At the RPA@r²SCAN level, MgGa2SiN4 (Pmm2) shows an E_f of -0.86 eV/atom. According to rev-vdW-DF2, Mg3Sn2ZnO6 (P4mm) (at 4.5 GPa) has a conduction-band effective mass of 0.30 mₑ. According to r2SCAN, tetragonal Pu₃Sn (P4mm, tetragonal) has an atomic volume of 25.9 Å³/atom. According to LDA, Li2TeS4 (I-42m) has an atomic volume of 21.9 Å³/atom. At the PET-OMat-S (machine-learned potential) level, tetragonal MnNb₂Pt₉ (P4/mmm, tetragonal) shows a C44 of 110.9 GPa, a Poisson's ratio (Voigt–Reuss–Hill average) of 0.322, an aggregate compressional wave velocity VP of 4.437 km s⁻¹, a shear sound speed (polycrystalline) of 2.273 km s⁻¹ and a ΘD (elastic) of 302.1 K. At the r2SCAN level, InGaS3 (P61) (-4.5% uniaxial strain along [0001]) shows a calculated band-gap energy of 2.68 eV. In experiments on unstrained InGaS3 (P61), the band gap is 2.73 eV (imaging spectroscopic ellipsometry). According to MACE-MPA-0 (machine-learned potential), tetragonal MgSe₅Sr₄ (I4/mmm, tetragonal) (remark: without LO-TO splitting) has a highest phonon wavenumber at q = 0 (without LO–TO splitting) of 229 1/cm. According to PET-MAD-S 1.6 (machine-learned potential), Ga7PAs4Sb2 (R3m) (on the lattice of In7PAs4Sb2) has a G_Hill of 28.32 GPa, a Hill Young's modulus EH of 60.79 GPa, a C11 of 62.50 GPa, a C12 of 6.29 GPa, a C13 of 2.69 GPa and a C33 of 65.29 GPa. At the PBEsol level, tetragonal Ir₂Ti (I4₁/amd, tetragonal) shows an atomic volume of 14.3 Å³/atom. At the r2SCAN level, MgCd3 (Pmmn) (on the lattice of MgAg3) shows a reflectance at 589 nm of 72.98 %, an extinction coefficient k at 589 nm of 5.792, a refractive index at a wavelength of 193 nm of 0.210 and an extinction coefficient k at 193 nm of 1.841. According to rev-vdW-DF2, In4S2Se3Te (Pm) (at 4.5 GPa) has an atomic volume of 23.9 Å³/atom. According to PBEsol, Rb3CoH6 (Fm-3m) has a calculated Eg (direct) of 1.904 eV. According to HSE06, rhombohedral AlH₆Lu (R3̄m, rhombohedral) (at p = 6 GPa) has an atomic volume of 7.6 Å³/atom. According to HSE06+D3, triclinic C₅H₉NO₆S (P1̄, triclinic) has an atomic volume of 9.7 Å³/atom. Experiment gives C5H9NO6S (P-1) a volume of 10.08 Å³/atom (295 K, diffraction). At the MACE-MPA-0 (machine-learned potential) level, orthorhombic NiSn₂Y (Cmcm, orthorhombic) shows a lowest ω_opt(Γ) (< 0 if imaginary) of -37.13 1/cm. At the PET-MAD-S 1.6 (machine-learned potential) level, tetragonal Al₄LaRhSi₂ (P4/mmm, tetragonal) shows a K0 of 96 GPa. According to PET-MAD-S 1.6+D3(BJ) (machine-learned potential), rhombohedral Cs₃F₃MoO₃ (R3, rhombohedral) has an atomic volume of 21.2 Å³/atom. According to HSE06, monoclinic Ba₄Ge₉Sn₃ (Cm, monoclinic) (ε_[001] = +1.6%, uniaxial) has a N(E) within ~0.4 eV of EF of 0.349 states/eV per atom, an E_strained − E_unstrained of 1.442 meV/atom and a uniaxial stress (+ tensile, − compressive) of 1.022 GPa. According to DD-r²SCANH, COSe (R3m) (+3% biaxial strain in the (10-10) plane) has a calculated Eg (direct) of 7.775 eV. According to HSE06, orthorhombic InS (Pnnm, orthorhombic) (ε_[100] = +3%, uniaxial) has an atomic volume of 26.0 Å³/atom. Experimentally, unstrained InS (Pnnm) has a volume of 23.29 Å³/atom (diffraction). At the DD-RSH-CAM level, monoclinic Al₅As₃PSb (C2, monoclinic) (50% unlike-species pairs, C2 ordering) shows a calculated band-gap energy of 1.94 eV. At the GW (G0W0 from r²SCAN) level, CsAgCdTe2 (I-4m2) shows a calculated Eg (direct) of 2.021 eV and a median optical transition energy of 5.435 eV. According to PET-OMat-S (machine-learned potential), rhombohedral Er₂STe (R3̄m, rhombohedral) has an atomic volume of 24.3 Å³/atom. According to HSE06+D3(BJ), monoclinic F₅Mo (C2/m, monoclinic) has a magnetic moment of 0.17 Bohr magnetons per atom. According to PBEsol, monoclinic CdHgS₄Tl₄ (P2/m, monoclinic) (same cell size and shape as Tl₄CdHgSe₄) has a mean NN distance of 2.602 Å and a S-site bond distance averaged over the first neighbor shell of 2.344 Å. According to PET-OMat-S (machine-learned potential), hexagonal Co₂Ga₃Zr₃ (P6̄2m, hexagonal) has a C44 of 81.83 GPa, a Poisson's ratio (Voigt–Reuss–Hill average) of 0.284, an aggregate compressional wave velocity VP of 5.244 km s⁻¹, a shear sound speed (polycrystalline) of 2.880 km s⁻¹ and a ΘD (elastic) of 372.3 K. According to PBEsol, rhombohedral SSc₂Te (R3̄m, rhombohedral) has a N(E) within ~0.2 eV of EF of 0.461 states/eV per atom and an average electron speed at the Fermi level of 2.866 10⁵ m/s. At the rSCAN level, triclinic S (P1̄, triclinic) (at p = 1.5 GPa) shows a calculated band-gap energy of 2.28 eV. In experiments on S (native sulfur, Fddd) at ambient pressure, the band gap is 2.6 eV (approximate). At the LDA level, rhombohedral As₄BiGaIn₄ (R3m, rhombohedral) shows a calculated band-gap energy of 0.00 eV. At the WC level, perovskite F₃KZn (+1.2% (110) biaxial strain) shows an atomic volume of 13.5 Å³/atom. As measured, unstrained F3KZn (Pm-3m) has a volume of 13.29 Å³/atom (diffraction). According to HSE12+SOC, rhombohedral CdPb₃Te₄ (R3̄m, rhombohedral) (-1.2% (0001) biaxial strain) has a calculated band-gap energy of 0.44 eV. According to HSE06, trigonal IrOSr₆ (P3̄1m, trigonal) (ε_[0001] = +0.8%, uniaxial) has a calculated band-gap energy of 0.00 eV.